Computed values

crystal  space group  system  functional  calculated band gap Eg [eV]  measured
hexagonal Hf3Cu4Si2  P-62m, #189  (10-10) surface plane, 16.2 Å slab  PBEsol  0.00  -
tetragonal ordered Mg0.2Cd0.8O  I4/m, #87  (001) surface plane, 4.6 Å slab  HSE06  1.69  -
orthorhombic ZnSn4  Ccce, #68  (110) surface plane, 11.3 Å slab  HSE06  0.00  -
hexagonal BaPd2Ga  P63/mmc, #194  (10-10) surface plane, 3.8 Å slab  HISS  0.00  -
orthorhombic ordered Mg0.2Cd0.2Zn0.6Te  Imm2, #44  (100) surface plane, 8.8 Å slab  r²SCAN  2.21  -
monoclinic ordered Sr0.5Ca0.5AuGa  C2/m, #12  -  PBEsol  0.00  -
triclinic Sc7Ga5Ge6O30  P1, #1  -  HSE06  5.18  -
orthorhombic MoRuAl4  Cmmm, #65  (010) surface plane, 16.9 Å slab  PBEsol  0.00  -
Lu3Ru2Ge3  Cmcm  -  HSE06  0.00  -
hexagonal LaC8  P6/mmm, #191  -  HSE06  0.00  -
TaSn2  P6422  (0001) surface, 12.3 Å film  HSE06  0.00  -
wurtzite InP  -  -  HSE12s  1.49  InP (P63mc): band gap 1.42 eV (nanostructure, 300 K, photoluminescence)